trigonal Al3P2Sb [P3m1], -2.4% strain along [11-20], no Poisson relaxation | mBEEF | calculated smallest direct gap: 1.263 eV
Ir3Rh [P4/mmm] | DFT (r2SCAN) | ab-plane electron-phonon resistivity at 300 K: 5.596 μΩ cm | c-axis electron-phonon resistivity at 300 K: 5.949 μΩ cm | EPC constant λ: 0.429 | electron mean free path at 300 K: 7.638 nm
BeCd2Te3 [P3m1] | mBEEF | atomic volume: 30.8 A^3/atom
monoclinic Hf5Al2 [C2/m], at p = 6 GPa | DFT (PBEsol) | DOS near EF (about ±0.2 eV): 0.859 states/eV per atom
tetragonal TiGeO4 [I4_1/a] | hybrid DFT (HSE06) | calculated smallest direct gap: 4.423 eV
rhombohedral ordered In0.2Ga0.8P [R3m], uniaxial strain ε = +2% along [0001] | MACE-MPA-0 (machine-learned potential) | strain energy: 3.309 meV per atom | tension-positive uniaxial stress: 2.402 GPa
Sc2MgSe4 spinel | TM (remark: doubtful: it includes the strain energy of another functional's geometry) | formation enthalpy: -1.62 eV atom⁻¹
rhombohedral SrBiO3 [R-3] | PBEsol+D3(BJ) | formation enthalpy: -1.99 eV atom⁻¹
tetragonal LaCeY6Ag4 [I4/mmm] | DFT (PBEsol) | crystallographic density Dx: 6.744 g/cm3 | mean nearest-neighbour distance: 3.161 Å | a: 5.042 Å | cell length c: 24.10 Å | average distance between La and its 12 nearest neighbours: 3.523 Å | average distance between Ce and its 12 nearest neighbours: 3.523 Å
HfGe [Fm-3m] | DFT (PBEsol) | atomic volume: 19.3 A^3/atom
Ca2NiPtIn4 [Amm2] | hybrid DFT (HSE06) | atomic volume: 22.1 A^3/atom
Ti2Nb2C3N [Cmmm] | DFT (r2SCAN) | formation enthalpy: -1.07 eV atom⁻¹
tetragonal Ta3Li2 [I4/mmm] | hybrid DFT (HSE06) | minimum optical phonon frequency ω_min at the Γ point (imaginary modes negative): 90.39 cm-1
TiAs [P-6m2], -3% biaxial strain in the (0001) plane, other dimensions held | AM05 | magnetic moment per atom: 0.28 μB per atom
orthorhombic SnGeSi4 [Imm2] | DFT (r2SCAN) | calculated E_gap: 0.48 eV
orthorhombic Cu3PS4 [Pmn2_1] | PET-MAD-S 1.6 (machine-learned potential) | atomic volume: 17.2 A^3/atom; vs experiment: volume = 17.52 Å³/atom (diffraction)